Computed values

Task: estimate the LAK on r2SCAN geometries result for an O atom (bonded to 2 Ga and 1 Zn at 1.84 to 1.97 Å) in InGaZnO4 in a low-density amorphous state at 5.24 g/cm³ (sample 2, generated by quenching, no defect introduced) (remark: such values missed their lab check; a learned potential made the glass).
Answer: C_Q (e²qQ/h) of ¹⁷O 4.22 MHz

Q: What does ωB97M-V/SMD//B3LYP-D4 give for the aqueous oxidation of the Si-Si bond of Si(SiH3)(OH)2-SiH3 (a cluster model of silicon) by HO2⁻ (3 further explicit waters, etchant at 1 mol/L, multistep oxidation) (remark: this method missed its lab check; the change with temperature is unreliable)?
A: The ΔG‡ at 80 °C (maximum rise in G from the reactants or any prior minimum) is 27.9 kJ/mol and the common logarithm of the transition-state theory (TST) rate per bond per second in 1 molar etchant at 80 °C is 8.7.

Task: estimate the r²SCAN result for an O atom (bonded to 2 In, 1 Ga and 1 Zn; to 2 In and 1 Ga without the defect; 2.76 Å from the defect) at an O vacancy holding one H (charge +1; as H on metal; the missing O was bonded to 1 In, 1 Ga and 2 Zn; nearest metals Zn at 1.8 Å, Zn at 2.1 Å, In at 2.5 Å, Ga at 2.9 Å and Zn at 3.4 Å) in In-Ga-Zn oxide (amorphous, 4:2:3 metal atomic ratio) (remark: not checked against measurements; a learned potential made the glass; without the cell's charged background, about 0.2 eV higher per unit of positive charge; with the core hole its sign may differ).
Answer: initial-state ΔBE(O 1s) vs. the O mean in the defect-free film 0.32 eV and initial-state O 1s core-level binding energy shift relative to the same atom in the defect-free structure 0.34 eV

Q: What does LAK give for SrHg2 (P6/mmm) (r2SCAN structure) (remark: the lattice has imaginary phonons at 295 K in one or more functionals)?
A: The G/A (ballistic) across (0001) is 0.376 ×10¹⁵ S/m², the G/A (ballistic) across (10-10) is 0.440 ×10¹⁵ S/m², the G/A (ballistic) across (11-20) is 0.428 ×10¹⁵ S/m² and the G/A (ballistic) across (10-11) is 0.463 ×10¹⁵ S/m².

Q: What does ωB97X-D3(BJ) give for the gas-phase silyl-transfer TS leading from the reactants GeCl4 and Si2H6 to the products GeCl3SiH3 and SiH3Cl (on the singlet surface)?
A: The absolute frequency of the imaginary mode is 273 1/cm, the Ge···Si separation in the additional bonding contact between the reactants is 2.81 angstrom, the order of the additional germanium-silicon bond between the two reacting species from Mayer analysis is 0.29 and the total Hirshfeld charge of the reactant 1 fragment is -0.18 e.

Task: estimate the r2SCAN+rVV10 result for a free-standing (010) film of 4 cation layers cut from polar orthorhombic (Pmn21) HfO2 (indexed on a 3.4 × 5.1 × 3.8 Å cell, bare) (remark: not checked against measurements).
Answer: diagonal component of the surface stress tensor along the 5.09 Å cell edge (tension positive) 2.14 N/m, surface stress component perpendicular to the 5.09 Å axis (positive in tension) 2.68 N/m and magnitude of the shear component of the surface stress along the 5.09 Å axis 2.54 N/m

Task: estimate the r²SCAN result for O at the coincidence interface of Rh(111) with β-Si3N4(0001) (substituting on the most open Rh site, one solute atom per 1.56 nm², matched at 25:3 surface cells, rotated by 30°, Si3N4 strained by 2% and 2%) (remark: not checked against measurements; an idealized interface, with no sites tried inside the Si3N4; the solute relaxes over 1 Å off that site).
Answer: ΔE_seg from a bulk Rh interstitial site (negative = attractive) -1.60 eV

Q: What does r²SCAN give for hafnium nitride (Fm-3m)?
A: The B0 is 282 GPa.
In experiments on HfN (Fm-3m), the bulk modulus is 260 GPa.